Calculated properties

crystal; space group; theory; result; expt.
Ca2MgSi2O7; P-421m; HSE06+D3; "aggregate shear modulus 42.5 GPa; polycrystalline Young's modulus E 112 GPa; Poisson's ratio of a randomly oriented polycrystal 0.315; elastic stiffness coefficient c11 164 GPa; elastic stiffness coefficient c12 90.9 GPa; elastic stiffness coefficient c13 57.1 GPa"; C11 175 GPa (295 K, piezoelectric resonance), C13 66 GPa (295 K, piezoelectric resonance)
NaCl-type BaS; -; hybrid DFT (HSE06); "aggregate shear modulus 26.0 GPa; polycrystalline Young's modulus E 65.3 GPa; Poisson's ratio of a randomly oriented polycrystal 0.256; elastic stiffness coefficient c11 96.5 GPa; elastic stiffness coefficient c12 18.5 GPa; elastic stiffness coefficient c13 18.5 GPa"; -
B₄C; Cm, no. 8; vdW-DF-cx; "aggregate shear modulus 195 GPa; polycrystalline Young's modulus E 459 GPa; Poisson's ratio of a randomly oriented polycrystal 0.178"; B4C (R-3m): shear modulus 197.3 GPa (ceramic, 298 K, ultrasonic), Young's modulus 445 GPa, Poisson's ratio 0.21 (reinforcement particles)
LaB₆; Pm3̄m, no. 221; r2SCAN0; "aggregate shear modulus 138 GPa; polycrystalline Young's modulus E 332 GPa; Poisson's ratio of a randomly oriented polycrystal 0.203; elastic stiffness coefficient c11 506 GPa; elastic stiffness coefficient c12 26.6 GPa; elastic stiffness coefficient c13 26.6 GPa"; Young's modulus 400 GPa, Poisson's ratio 0.2, C11 453.3 GPa (single crystal, 300 K, sound velocity), C12 18.2 GPa (single crystal, 300 K, sound velocity)